HSE06 predicts that C₄H₁₄CdCl₄N₂ (No. 14) has a computed direct gap Eg^dir of 4.93 eV and a computed band-gap energy (incl. SOC) of 4.88 eV.
HSE06 gives Ca2VWO6 (P21/c) a computed direct gap Eg^dir of 1.49 eV and a computed band-gap energy (incl. SOC) of 1.20 eV.
HSE06 predicts that thallium silver indium fluoride (Tl₂AgIn₃F₁₂) (No. 166) has a computed direct gap Eg^dir of 4.97 eV, a computed band-gap energy (incl. SOC) of 4.86 eV and a computed minimum direct band gap with spin-orbit coupling of 4.90 eV.
HSE06 predicts that RaSnTeO₆ (No. 149) has a computed direct gap Eg^dir of 4.44 eV, a computed band-gap energy (incl. SOC) of 4.27 eV and a computed minimum direct band gap with spin-orbit coupling of 4.37 eV.
r2SCAN gives LaNb(PO₄)₂(SO₄) (No. 9) a computed direct gap Eg^dir of 2.96 eV.
HSE06 gives β-RbMnCl₃·2H₂O a computed direct gap Eg^dir of 5.33 eV.
HSE06 predicts that Rb₂AgPS₄ (No. 2) has a computed direct gap Eg^dir of 3.52 eV and a computed band-gap energy (incl. SOC) of 3.44 eV. Experimentally, it has a band gap of 2.6 eV (298 K, diffuse reflectance).
HSE06 gives potassium silver magnesium chloride (KAgMgCl₆) (No. 5) a computed direct gap Eg^dir of 1.30 eV and a computed band-gap energy (incl. SOC) of 1.22 eV.